Computed values

| crystal | space group | case | functional | remark | result | measured |
|---|---|---|---|---|---|---|
| AlYSi | I41md | - | r²SCAN | - | atomic volume 20.3 Å3/atom | AlYSi (Cmcm): volume = 19.57 Å³/atom (diffraction) |
| Ta2RbSbO8 | P2/c | - | r2SCAN+rVV10 | - | atomic volume 14.0 Å3/atom | - |
| Zn2CuTi | P4/mmm | - | r²SCAN | - | largest atomic magnetic moment 1.19 μ_B; μ_0M_s 0.00 T; abs((N_↑ − N_↓)/(N_↑ + N_↓)) at EF 0.00 %; energy of the lowest non-ferromagnetic order relative to the ferromagnetic state -132 meV per magnetic atom | - |
| SnFeV | F-43m | - | r²SCAN | - | formation energy 0.07 eV atom⁻¹ | - |
| Ba5Fe5In2(SO4)12 | P-1 | - | r2SCAN+U | - | G 26 GPa; Young's modulus E 63 GPa | - |
| CaO | P4/mmm | - | r²SCAN | - | formation energy -3.14 eV atom⁻¹ | CaO (Fm-3m): formation enthalpy = -635 kJ/mol (298 K, Kubaschewski thermochemical tables) |
| SbSBr | Pnma | - | HSE06 | - | computed VBM–CBM gap 2.39 eV | optical gap = 2.22 eV (optical absorption) |
| Fe3RuOs4 | Amm2 | - | r²SCAN | - | magnetization M 0.00 μ_B/atom | - |
| CdTlClF2 | P4mm | - | r2SCAN+U, scaled to measurement | - | Mn²⁺ emission energy (r2SCAN+U) 2.13 eV | - |
| SnCdHgGeAs4 | I-4 | - | r2SCAN+rVV10 | - | atomic volume 26.5 Å3/atom | - |
| Au2Cd2O7 | Fd-3m | - | r²SCAN | - | K0 170 GPa | - |
| (01-18)-oriented SnAg2YTe4 surface | R-3m | - | r²SCAN | - | vacuum work function 4.68 eV | - |
| K2Ag8MnAl5F28 | P4/m | (001) surface, slab: large | the study of adsorption in HSE06+D4 (starting from r2SCAN+rVV10's structures) | on one of two sides that nearly tie | HSE06-D4 adsorption energy of CO -0.87 eV | - |
| W5Re24 | I-43m | - | r²SCAN | - | G 105 GPa; Young's modulus E 287 GPa | - |
| MnB31N32 | P-43m | - | r²SCAN | - | formation energy -1.22 eV atom⁻¹ | - |
| (41-50)-oriented InZn3Cd12NTe15 surface | R3m | - | r²SCAN | - | specific surface energy 0.42 J/m² | - |
| (331)-oriented half-Heusler SnPtZr surface | - | - | r2SCAN+rVV10 | may be polar | specific surface energy 2.18 J/m² | - |
| AgBa2As | R-3m | - | r2SCAN+rVV10 | - | formation energy -0.80 eV atom⁻¹ | - |
| Hg2SiO4 | Fddd | - | r²SCAN | - | atomic volume 14.3 Å3/atom | - |
| ZnCuAgSiS4 | Pna21 | - | HSE06 | - | computed smallest valence-to-conduction band separation at the same k-point 2.90 eV; computed electronic band gap Eg with SOC included 2.89 eV; D_calc 4.15 g/cc; decomposition energy (negative if stable) -1 meV atom⁻¹ | - |
| W7Ti2CsSi18N36 | P-6m2 | - | r²SCAN | - | K0 74 GPa | - |
| Sn2InCd4Li8SbTe16 | P-4m2 | Ag_{i} | r2SCAN+rVV10 | - | V(host + one Ag atom) − V(host) 16.0 Å^3; change in the cell's net magnetic moment due to a single silver interstitial 0.87 μ_B | - |
| (101)-oriented AlCd2Mg2LiTe6 surface | C222 | - | r2SCAN+rVV10 | - | semilocal IP 5.87 eV; CBM depth below vacuum (semi-local functional) 3.54 eV | - |
| Rh2KGeAs | Cmcm | - | r²SCAN | - | magnetization M 0.00 μ_B/atom | - |
| (001)-oriented Ru3SrO6 surface | C2/m | - | r²SCAN | - | ΔE_ads of undissociated H2 at the r²SCAN level -0.19 eV | - |
| V6LiO7 | C2/m | - | r²SCAN | - | atomic volume 9.5 Å3/atom | - |
| TlBO2 | R-3c | - | r2SCAN+rVV10 | - | G 9 GPa; Young's modulus E 24 GPa | - |
| VTi2BC2 | Cmcm | - | r²SCAN | - | G 194 GPa; Young's modulus E 466 GPa | - |
| WTeS | Pnnm | - | r2SCAN+rVV10 | - | atomic volume 21.8 Å3/atom | - |
| La3TaSe3S4 | P63 | (21-30) surface | r²SCAN | - | specific surface energy 0.55 J/m² | - |
| Li5Zn2N3 | R3m | - | r²SCAN | - | formation energy -0.37 eV atom⁻¹ | - |
| Ta3TiLiN5 | C2 | - | r²SCAN | - | K0 282 GPa | - |